[HSEsol] K4IClBr2 [I-4], +2.25% biaxial strain in the (001) plane: calculated band gap E_g = 4.97 eV
[DFT-PBEsol] Sr2Nb2O7 [C2/m]: Θ_D (elastic) = 310.1 K
[GAM] LaIrNi [P-6m2]: heat of formation = -0.14 eV per atom
[PET-OMat-S (machine-learned potential)] Fe2SnGe [P4/mmm]: volume = 13.8 Å3/atom
[PBE0] Sn2Hg2ZnS5 [I-4m2]: calculated smallest valence-to-conduction band gap at the same k-point = 1.740 eV
[r²SCAN+D3(BJ)-ATM] Ba2Sr2AsBiO [Imm2]: electron effective mass m* = 0.25 mₑ
[DFT-r2SCAN] TlCu2InCl6 [R-3]: cell length a = 6.671 Å, unit-cell parameter c = 21.57 Å, theoretical density = 3.949 g/cm³, mean NN distance = 2.355 Å, mean interatomic distance between copper and its 3 nearest neighbouring atoms = 2.226 Å
[DFT-HSE06] BaMg2Se2S [Imm2]: theoretical density = 4.127 g/cm³, mean NN distance = 2.685 Å, mean interatomic distance between sulfur and its 2 nearest neighbouring atoms = 2.528 Å, mean interatomic distance between selenium and its 2 nearest neighbouring atoms = 2.596 Å
[DFT-PBEsol] BaSrGe2O6 [Fm-3m]: min. optical phonon freq. at Γ (imag. as negative) = 65.50 cm-1
[r²SCAN+D3(BJ)-ATM] zinc-blende BP [F-43m], -1% uniaxial strain along [110] (remark: without LO-TO splitting): top zone-centre optical mode = 838 cm-1 [experiment: unstrained BP (zinc blende, F-43m): highest zone-centre phonon 794 cm⁻¹ (300 K, Raman scattering)]
[DFT-PBEsol] Na2HgSe2 [I4/mmm], -0.8% biaxial strain in the (001) plane: E(ε) − E(0) = 0.609 meV per atom, ⟨σ_∥⟩ (tension positive) = -0.427 GPa
[PBEsol+DMFT] RbNiBiF6 [P3]: maximum PM-phase persistent d-shell moment = 1.932 μB, highest instantaneous on-site magnetic moment of the d electrons = 1.949 μB